* Cu2Ni3Zn3 (space group Immm), +3% biaxial strain in the (001) plane: PET-OMat-S (machine-learned potential) cell volume per atom 12 Å³/atom
* Ti4ZrSe10 (space group P-3m1): rev-vdW-DF2 cell volume per atom 22 Å³/atom
* GaLuZn2 (space group Cmcm): PBEsol cell volume per atom 17 Å³/atom
* C2Ge2Si3 (space group R3m): GFN1-xTB (tight binding) cell volume per atom 16 Å³/atom
* rhombohedral BiAlO3 (space group R3c), -1.2% uniaxial strain along [11-20]: r2SCAN cell volume per atom 11 Å³/atom
* ScIn2Al2Sb5 (space group R3m): r2SCAN cell volume per atom 33 Å³/atom
* Co6Nb7 (space group R-3m): PBEsol cell volume per atom 14 Å³/atom
* Al2Ir3Ta (space group P4/mmm), at 5 GPa: HSE06 cell volume per atom 14 Å³/atom
* ordered Sn1.5Si1.5Pb (space group P3m1), at 2 GPa: PBEsol+D3 cell volume per atom 29 Å³/atom
* MgNTi3 (space group Pm-3m): TPSS cell volume per atom 15 Å³/atom
* Li2O3Si (space group Cmc2_1), +1.2% uniaxial strain along [010]: AM05 cell volume per atom 10 Å³/atom [experiment: unstrained Li2O3Si (Cmc21): volume = 9.84 Å³/atom (diffraction)]
* Mg2PdGaO6 (space group R3): r2SCAN cell volume per atom 10 Å³/atom
* Rb2PdS2 (space group Cmc21): vdW-DF-C09 cell volume per atom 26 Å³/atom
* Co2FeNi9 (space group P4/mmm), at 4 GPa: MS-B86bl cell volume per atom 11 Å³/atom
* phenacite-type Ge3N4, +1% biaxial strain in the (11-20) plane: PBEsol cell volume per atom 12 Å³/atom
* Nb2Sb4Si4TaW (space group I4mm): HSE06 cell volume per atom 18 Å³/atom